When Zn3STe2 in Cc is calculated with PBEsol, the volume is 24.7 Å³ per atom.
We ran MACE-MPA-0 (machine-learned potential) on SnIrMnTi in F-43m, No. 216 and found that its volume is 15.6 Å³ per atom.
We ran PBEsol on NbMoY₂Si₂ in P-4m2, No. 115 and found that its volume is 19.5 Å³ per atom.
We ran r2SCAN on Mo₉W₂Nb in Immm, No. 71 ((010) plane strained biaxially by +0.75%) and found that its volume is 16.0 Å³ per atom.
We ran r2SCAN on CuZn2Ga in Pmm2 and found that its volume is 13.8 Å³ per atom.
When gold (Au) in Fm-3m, No. 225 is calculated with PET-OMAD-S (machine-learned potential), the volume is 16.9 Å³ per atom. Measurements on Au (Fm-3m) find a volume of 16.96 Å³/atom (diffraction).
When TaZr₂Mg in Cmmm, No. 65 is calculated with r2SCAN, the volume is 21.6 Å³ per atom.
When Zn₅HgCdTe₇ in R3m, No. 160 is calculated with PBEsol, the volume is 29.7 Å³ per atom.
When Zn₂HgCdTe₄ in Cm, No. 8 (+1% [100] uniaxial strain) is calculated with HSE06, the volume is 32.2 Å³ per atom.
We ran r2SCAN on Al₃Ag₂LiTe₆ in P31m, No. 157 and found that its volume is 26.9 Å³ per atom.
When Sb2Se5 in C2/c is calculated with MACE-MPA-0 (machine-learned potential), the volume is 29.7 Å³ per atom.
We ran HSE06 on magnesium boronitride (Mg₃BN₃) in P4/mmm, No. 123 and found that its volume is 10.6 Å³ per atom. When Mg3BN3 (P63/mmc) is measured, the volume is 12.46 Å³/atom (diffraction).